Calculations on C10H8 (P21/c) (at 1.5 GPa) with MACE-MPA-0+D3(BJ) (machine-learned potential) (remark: doubtful: it relaxed to a cell whose proportions differ from the given one's by over 8%) yield a lowest optical phonon at the zone centre (negative if imaginary) of 57.15 cm⁻¹.
Calculations on trigonal Ba2SrAl2SnSe9 (P-3m1, no. 164) with N12 yield a formation energy of -0.86 eV/atom.
Calculations on tetragonal Mn2IrCo2PtAl2 (P-4m2, no. 115) with DFT-r2SCAN yield an elastic constant C13 of 154.9 GPa, an elastic constant C33 of 267.1 GPa, an elastic constant C44 of 136.3 GPa, a largest spin moment on one atom of 3.475 μB, a Poisson's ratio (Hill average) of 0.287 and a longitudinal speed of sound in a polycrystal of 5.459 km/s.
Calculations on tetragonal FeGaAl (I4mm, no. 107) with DFT-HSE06 yield a theoretical band gap of 0.93 eV.
Calculations on orthorhombic Sr2Rh2Co (Immm, no. 71) with DFT-PBEsol yield a net magnetic moment of 0.41 μB/atom.
With DFT-r2SCAN, we obtain for rhombohedral Li2AgAsI6 (R-3, no. 148) (at 6 GPa) a volume of 26.9 Å³/atom.
Calculations on monoclinic KRuO3 (P21/c, no. 14) ((001) in-plane biaxial strain of +0.5%) with DFT-r2SCAN yield a theoretical band gap of 0.88 eV.
With mBEEF, we obtain for tetragonal W2FeB2 (P4/mbm, no. 127) (+1.5% uniaxial deformation along [001], cell otherwise fixed) a net magnetic moment of 0.41 μB/atom.
With DFT-HSE06, we obtain for orthorhombic perovskite strontium molybdate(IV) (Imma, no. 74) (shear strain of +4.5% between the [100] and [001] directions) an energy relative to the unstrained cell of 8.738 meV/atom and a shear stress of 4.766 GPa.
Calculations on Lu2Bi4O9 (C2/m) with DFT-r2SCAN yield a formation energy of -2.10 eV/atom.
Calculations on monoclinic BiAlO3 (P21/m, no. 11) with GAM yield a shear modulus (Hill average) of 36.99 GPa, a Young's modulus (Hill average) of 93.37 GPa, a Poisson's ratio (Hill average) of 0.262, a longitudinal speed of sound in a polycrystal of 4.157 km/s and a transverse speed of sound in a polycrystal of 2.360 km/s.
With DFT-HSE06, we obtain for tetragonal Ni5PbGe (P4/mmm, no. 123) a lowest optical phonon at the zone centre (negative if imaginary) of 94.16 cm⁻¹.
Calculations on tetragonal Ca3Ag2Ga (P4/mmm, no. 123) with DFT-PBEsol yield a bulk modulus of 42 GPa.
Calculations on TiS2 (P42/mnm) with DFT-r2SCAN yield a volume of 19.6 Å³/atom. Experiment gives TiS2 (C2/m) a volume of 39.12 Å³/atom (diffraction).
Calculations on an isolated sheet of zirconium triselenide (biaxial strain ε∥ = +1.2%) with DFT-PBEsol yield an electron affinity of 4.94 eV.
Calculations on rhombohedral Pb3CdS2Se2 (R3m, no. 160) ((11-20) in-plane biaxial strain of -2.25%) with TASK yield a mean electron effective mass of 0.27 m_e.
With DFT-PBEsol, we obtain for rhombohedral NiPbF6 (R-3, no. 148) a net magnetic moment of 0.25 μB/atom.
Calculations on monoclinic Ni3Co7 (C2/m, no. 12) with PET-OMat-S (machine-learned potential) yield a shear modulus (Hill average) of 95.58 GPa, a Young's modulus (Hill average) of 243.4 GPa, a Poisson's ratio (Hill average) of 0.274, a longitudinal speed of sound in a polycrystal of 5.825 km/s, a transverse speed of sound in a polycrystal of 3.252 km/s and an elastic Debye temperature of 487.4 K.
With DFT-r2SCAN, we obtain for cubic FeMgIn3 (Pm-3m, no. 221) (remark: not the ground state; doubtful) a density of states within about 0.2 eV of the Fermi level of 0.556 states/eV per atom.
Calculations on rhombohedral Pd2Ir3Ni2 (R3m, no. 160) with SevenNet-0 (machine-learned potential) yield a formation energy of 0.08 eV/atom.
With DFT-r2SCAN, we obtain for Y3CuSe6 (P-1) an elastic Debye temperature of 234.2 K.
With MACE-MPA-0 (machine-learned potential), we obtain for rhombohedral LiIr2CuO6 (R3, no. 146) a shear modulus (Hill average) of 53.87 GPa, a Young's modulus (Hill average) of 146.6 GPa, an elastic constant C11 of 287.8 GPa, an elastic constant C12 of 168.0 GPa, an elastic constant C13 of 152.2 GPa and an elastic constant C33 of 165.4 GPa.
With DFT (LDA), we obtain for orthorhombic Ta3NbW2Cu2 (Pmm2, no. 25) a density of states within about 0.2 eV of the Fermi level of 0.861 states/eV per atom.
With DFT-HSE06, we obtain for monoclinic Ag2CuAu9 (C2/m, no. 12) a theoretical band gap of 0.00 eV.